First-principles data

HSE06@PBE gives Sn2SiGeO8 in Pmmm a computed band gap Eg of 2.9 eV.
GW (G₀W₀@PBE) predicts that Rb2Sn2O3 in R-3m, rhombohedral has a computed band gap Eg of 2.0 eV.
PBEsol gives the (001) face of Au4Ag in C2/m, monoclinic (thickness t = 18.4 Å) a computed band gap Eg of 0.0 eV.
PBEsol gives Hf3GeSi4O16 in P1 a computed band gap Eg of 4.7 eV.
In experiments on ZnTe (P63mc), the band gap is 2.3 eV (nanostructure, micro-photoluminescence of single nanowires at room temperature). HSE06@PBE predicts that the (10-10) face of wurtzite ZnTe (thickness t = 11.1 Å) has a computed band gap Eg of 2.6 eV.
PBEsol predicts that the (010) face of RuAs4 in P2_1/c, monoclinic (thickness t = 5.1 Å) has a computed band gap Eg of 0.0 eV.
HSE06 predicts that the (11-20) face of SnGeSTe in R3m, rhombohedral (thickness t = 6.2 Å) has a computed band gap Eg of 0.7 eV.
When Mg0.5Zn0.5O (alloy) is measured, the band gap is 4.5 eV (film). TPSS predicts that ordered Mg0.5Zn0.5O in R-3m, rhombohedral has a computed band gap Eg of 2.9 eV.
HSE06@PBE gives the (11-20) face of Cd2ZnSeTe2 in P3m1, trigonal (thickness t = 6.6 Å) a computed band gap Eg of 2.3 eV.
LDA gives the (110) surface of TaC in F-43m (6.8 Å film) (remark: doubtful: the gap is so narrow that the bands may be crossed or inverted) a computed band gap Eg of 0.1 eV.
WC gives ellisite (Tl3AsS3) in R3m, rhombohedral a computed band gap Eg of 0.6 eV.
HSE06 predicts that a sheet of Hf2ZrSeS5 has a computed band gap Eg of 1.8 eV.
PBE gives a (110)-oriented slab of PdHg (thickness ≈ 11 Å, Zn substituted for the outermost Hg) a computed band gap Eg of 0.0 eV.
optB88-vdW predicts that orthorhombic BaI2 in Pnma, orthorhombic has a computed band gap Eg of 3.8 eV.
PW91 predicts that the (11-20) face of HgZn2SeTe2 in P3m1, trigonal (thickness t = 8.6 Å) has a computed band gap Eg of 1.3 eV.
r2SCAN gives Sc2OSeTe in R3m, rhombohedral a computed band gap Eg of 0.0 eV.
PBEsol gives a 2D slab of Si2Ge2H (F substitution at the outermost H sites) a computed band gap Eg of 0.2 eV.
LDA predicts that a 2D slab of Sn3S2Se4 in Cm, monoclinic (layer count 2) has a computed band gap Eg of 0.6 eV.
PBE gives a 2D slab of InSbTe3 in R3m, rhombohedral (1L) a computed band gap Eg of 0.3 eV.
LDA predicts that a 2D slab of WMoAs2I2 in Pm, monoclinic (1L) has a computed band gap Eg of 0.0 eV.
RPBE predicts that the (010) face of β-PtI2 (thickness t = 8.5 Å) has a computed band gap Eg of 0.6 eV.
When EuMg2Bi2 (P-3m1) is measured, the band gap is 0.3 eV (powder, thermal gap from Arrhenius fit of intrinsic resistivity). r²SCAN+D4 gives EuMg2Bi2 in P-3m1, trigonal a computed band gap Eg of 0.0 eV.
r2SCAN gives the (001) face of Na2CdSnS4 in I-42m, tetragonal (thickness t = 16.4 Å) a computed band gap Eg of 0.9 eV.
Experimentally, bulk AgInSe2 (chalcopyrite, I-42d) has a band gap of 1.2 eV (direct). PBE gives the (110) face of tetragonal AgInSe2 (thickness t = 10.7 Å) a computed band gap Eg of 1.0 eV.